Computed values

According to LDA, AlGa₂AgLa (I4̄m2) (remark: without LO-TO splitting) has a highest zone-center phonon of 266 cm⁻¹.
At the HSE06 level, B4PNSb2 (R3m) (remark: without LO-TO splitting) shows a highest zone-center phonon of 989 cm⁻¹.
According to SG4, α-VIr (Cmmm) (remark: without LO-TO splitting) has a highest zone-center phonon of 340 cm⁻¹.
At the HSE06 level, CuGeF₆ (P1̄) (remark: without LO-TO splitting) shows a highest zone-center phonon of 674 cm⁻¹.
At the HSE06 level, TiSc₂GeC (P4/mmm) (remark: without LO-TO splitting) shows a highest zone-center phonon of 624 cm⁻¹.
At the r²SCAN level, AlB₂N₃ (Cmc2₁) (at 8 GPa) (remark: without LO-TO splitting) shows a highest zone-center phonon of 1153 cm⁻¹.
According to r²SCAN+D3(BJ), AlSCl (P3m1) (+1.5% uniaxial strain along [1-100]) (remark: without LO-TO splitting) has a highest zone-center phonon of 581 cm⁻¹.
According to PBEsol, ScLiC (F4̄3m) (+1% uniaxial strain along [111]) (remark: without LO-TO splitting) has a highest zone-center phonon of 518 cm⁻¹.
At the PBEsol level, Sr₂CsO₆I (R3̄) (remark: without LO-TO splitting) shows a highest zone-center phonon of 697 cm⁻¹.
At the MACE-MPA-0 (machine-learned potential) level, zinc-blende cobalt mononitride (at 12 GPa) (remark: without LO-TO splitting) shows a highest zone-center phonon of 333 cm⁻¹.
At the r²SCAN level, Al₃Lu₄N₇ (R3m) (remark: without LO-TO splitting) shows a highest zone-center phonon of 717 cm⁻¹.
According to HSE06, GaW₂C (P6₃/mmc) (remark: without LO-TO splitting) has a highest zone-center phonon of 654 cm⁻¹.
According to rVV10, hafnium disulphide (P6₃mc) (remark: without LO-TO splitting) has a highest zone-center phonon of 323 cm⁻¹. In experiments on HfS2 (1T, P-3m1), the highest zone-centre phonon is 337.4 cm⁻¹ (single crystal, 300 K, Raman scattering).
At the PBEsol level, B7P2As3Sb2 (R3m) (+2.4% biaxial strain in the (11-20) plane) (remark: without LO-TO splitting) shows a highest zone-center phonon of 728 cm⁻¹.
According to r²SCAN, Cs2RbInI4 (P2/m) (remark: without LO-TO splitting) has a highest zone-center phonon of 80 cm⁻¹.
At the rev-vdW-DF2 level, copper(I) dicyanamide (Cmcm) (remark: without LO-TO splitting) shows a highest zone-center phonon of 2375 cm⁻¹. Experimentally, it has a highest zone-centre phonon of 2294 cm⁻¹ (powder, Raman and infrared spectroscopy).